DFT-HSE06 gives cubic intermetallic TiRhCoPb in F-43m (remark: not the ground state) a total magnetic moment per atom of 0.50 Bohr magnetons per atom.
DFT (LDA) predicts that C14 TaCr₂ has a DOS within ~0.4 eV of E_F of 1.061 states/eV per atom.
SevenNet-l3i5 (machine-learned potential) predicts that cubic intermetallic MnFe₇ in Fm-3m has a VRH shear modulus G of 62.18 GPa, a Young's modulus (Voigt–Reuss–Hill average) of 157.7 GPa, an elastic stiffness c11 of 128.7 GPa, an elastic stiffness c12 of 105.7 GPa, an elastic stiffness c44 of 156.6 GPa and a ν (Hill average) of 0.268.
DFT-r2SCAN gives trigonal Ge₃Pb₈C in P3m1 a mean atomic volume of 33.0 Å^3/atom.
DFT-PBEsol gives orthorhombic intermetallic Hf₆Co₄Cu₅Au in Amm2 a DOS within ~0.4 eV of E_F of 0.731 states/eV per atom.
DFT-PBEsol gives AlBN2 in P-4m2 (-1.5% biaxial strain in the (110) plane) (remark: without LO-TO splitting) a highest-frequency Γ mode without LO–TO splitting of 1076 cm⁻¹.
DFT-r2SCAN gives monoclinic Cd₆Se₅Te in C2/m (at 2 GPa) a mean atomic volume of 23.3 Å^3/atom.
DFT-r2SCAN predicts that monoclinic ZnAlInS₂Te₂ in C2 has a lattice parameter a of 8.143 angstrom, a lattice parameter b of 11.04 angstrom, a c-axis length of 5.936 angstrom, a ρ of 4.502 g/cm3, a ⟨d_NN⟩ of 2.418 angstrom and a cell angle beta (conventional cell) of 133.3 deg.
mBEEF gives tetragonal scandium manganese carbide (ScMnC₂) in P4/nmm a total magnetic moment per atom of 0.52 Bohr magnetons per atom.
DFT-r2SCAN gives kesterite CZSiS a mean atomic volume of 17.9 Å^3/atom. Measurements on Cu2ZnSiS4 (Pmn21) find a volume of 18.26 Å³/atom (296 K, diffraction).
PET-OMat-S (machine-learned potential) predicts that tetragonal intermetallic VCr₇ in P4/mmm has a ΔH_f of -0.03 eV per atom.
DFT-r2SCAN predicts that trigonal gallium aluminum nitride (Ga₂AlN₃) in P3m1 (-2% biaxial strain in the (0001) plane) has a mean atomic volume of 10.8 Å^3/atom.
DFT-HSE06 gives cubic rubidium uranium bromide (Rb₂UBr₆) in Fm-3m (+4.5% biaxial strain in the (001) plane) a maximum spin magnetic moment on a single atom of 1.931 μB.
rev-vdW-DF2 gives monoclinic C₂I₄O₂Pt₂ in C2/c (at 4 GPa) a hole effective mass m_h* harmonically averaged over directions of 1.457 mₑ.
HSE06+D3 predicts that monoclinic C₅H₅NO₃S in P2₁/c (at 3 GPa) (remark: doubtful) has a hole effective mass m_h* harmonically averaged over directions of 4.690 mₑ.
r2SCAN+D3(BJ) gives hexagonal NbW₃S₄Se₄ in P-6m2 a lattice parameter a of 3.267 angstrom, a c-axis length of 25.29 angstrom, a ρ of 7.732 g/cm3, a ⟨d_NN⟩ of 2.474 angstrom, a shortest bond length from Nb to its first coordination sphere of 2.558 angstrom and a longest Nb–neighbour distance in the first coordination sphere of 2.558 angstrom.